formula  space group  case  functional  volume per atom [A^3/atom]  experiment
orthorhombic NbTa2W5  Cmmm  -  SOGGA  16  -
tetragonal Nb5V2  I4/mmm  -2.4% biaxial strain in the (001) plane  r2SCAN  16  -
LiCaCl3  Cmc21  -  rev-vdW-DF2  22  -
rhombohedral BiFO  R-3m  at 3 GPa  r2SCAN  15  BiFO (P4/nmm) at ambient pressure: volume 14.57 Å³/atom (diffraction)
tetragonal GeLiPdSc  P4_222  -  PET-OMat-S (machine-learned potential)  17  -
BaMoSe4  I41/a  -  PBEsol  31  -
FePd6Ni2  Fmmm  +1.2% biaxial strain in the (001) plane  PBEsol  14  -
triclinic Br6PdTe2  P-1  at 8 GPa  rVV10  25  -